First-principles data

zinc metastannate in R32, #155 (-3.6% biaxial strain in the (0001) plane) was studied in LDA, where its theoretical direct gap Eg,dir equals 1.053 eV. As measured, unstrained ZnSnO3 (R-3) has a band gap of 3.7 eV (powder, optical absorption). Within PBEsol, HgMgSeTe in R3m, #160 (-3% uniaxial strain along [1-100]) is found to have a cell parameter a of 4.355 angstrom, a cell parameter along the c axis of 21.59 angstrom, a calculated density of 5.931 g/cm3, a mean nearest-neighbor separation of 2.662 angstrom, a shortest Mg–neighbor distance in the first coordination shell of 2.606 angstrom and a longest Mg–neighbour distance in the first coordination sphere of 2.811 angstrom. TiCoAgAl in P4mm was studied in EAM (force field) (remark: doubtful: it relaxed to a cell whose proportions differ from the given one's by over 8%; without LO-TO splitting), where its top zone-centre optical mode equals 277 1/cm. Cd2SnSe2Te in Imm2 was studied in PET-MAD-S 1.6 (machine-learned potential), where its cell volume per atom equals 26.0 A^3/atom. NbTaK₂O₆ in Fm3̄m, #225 was studied in MACE-MPA-0+D3(BJ) (machine-learned potential), where its ΔHf equals -2.77 eV atom⁻¹. Sn₃C₂Ge in I4̄m2, #119 was studied in PET-OMat-S (machine-learned potential), where its elastic stiffness constant C44 equals 53.72 GPa. GeBi4Te7 in P-3m1 was studied in rev-vdW-DF2, where its calculated density equals 7.477 g/cm3, its mean nearest-neighbor separation equals 3.082 angstrom, its cell parameter a equals 4.389 angstrom, its cell parameter along the c axis equals 23.99 angstrom and its avg. NN distance at the Bi site (6 neighbors) equals 3.175 angstrom. When it is measured, the density is 7.638 g/cm³ (trigonal, calculated from X-ray cell) and a = 4.36, c = 23.92 Å (powder XRD). WSnO₅ in Pm, #6 (+3.6% uniaxial strain along [001]) was studied in LDA, where its theoretical direct gap Eg,dir equals 0.711 eV. Within PET-OMat-S (machine-learned potential), Ti₃HfO₈ in Cmmm, #65 (+3% biaxial strain in the (010) plane) is found to have an energy difference ΔE with respect to the unstrained lattice of 33.55 meV atom⁻¹ and a mean in-plane normal stress in the tension-positive convention of 15.01 GPa. Within r2SCAN, Mo₃W₂ in Fmmm, #69 is found to have a DOS near EF (about ±0.2 eV) of 0.488 states/eV per atom. Li₂Ca in I4/mmm, #139 was studied in PBEsol (remark: without LO-TO splitting), where its top zone-centre optical mode equals 301 1/cm. cubic tungsten carbide was studied in PBE, where its calculated density equals 15.44 g/cm3, its mean nearest-neighbor separation equals 2.192 angstrom, its cell parameter a equals 4.384 angstrom and its avg. NN distance at the W site (6 neighbors) equals 2.192 angstrom. When it is measured, a = 4.25 Å (β, B1 (rock-salt), spark-prepared under oil). When WC (hexagonal, P-6m2) is measured, the density is 15.77 g/cm³ (theoretical).